Computed values

mercury sulfide HgS (P6_3mc); Stillinger-Weber (force field) (remark: without LO-TO splitting); top optical phonon: 349 cm-1; vs expt.: HgS (P3121): highest zone-centre phonon = 342 cm⁻¹ (Raman and infrared spectroscopy)
sodium calcium iodide NaCaI3 (Pnma); PET-OMAD-S (machine-learned potential); energy of formation: -1.6 eV/atom
vanadium molybdenum carbide VMo3C2 (Pc), +2% biaxial strain in the (001) plane, other dimensions held; DFT-PBEsol (remark: doubtful); energy relative to the unstrained cell: 19.20 meV/atom
CsRbSnBrI5 (Imm2); PET-OMAD-S (machine-learned potential); energy of formation: -1.1 eV/atom
wurtzite AlSb; DFT-PBE (remark: without LO-TO splitting); top optical phonon: 312 cm-1; vs expt.: AlSb (F-43m): highest zone-centre phonon = 319 cm⁻¹ (infrared reststrahlen reflectivity)
Hf2ZrS6, sheet, -2% biaxial strain in its plane; rev-vdW-DF2; hole mass (harmonic mean over directions): 0.244 m_e
intermetallic Co4Cu3Al7 (P3m1); MACE-MPA-0 (machine-learned potential); bulk modulus: 128 GPa
TiSSe (P-6m2); DFT (LDA) (remark: doubtful); density of states within about 0.2 eV of the Fermi level: 0.413 states/eV per atom
cadmium zinc telluride Cd3ZnTe4 (P3m1); PET-OMat-S (machine-learned potential); bulk modulus: 36 GPa
tungsten molybdenum sulfide WMoS4 (P-3m1), -3% biaxial strain in the (0001) plane; DFT (LDA); energy relative to the unstrained cell: 32.45 meV/atom; mean in-plane stress, positive in tension: -10.74 GPa
Ca3Ag3P2As (P-6), -3% uniaxial strain along [1-100]; DFT-PBEsol; mean transverse strain: 0.799 %
HgCd7S6Te2 (P3m1); hybrid DFT (HSE06); calculated band gap: 0.4 eV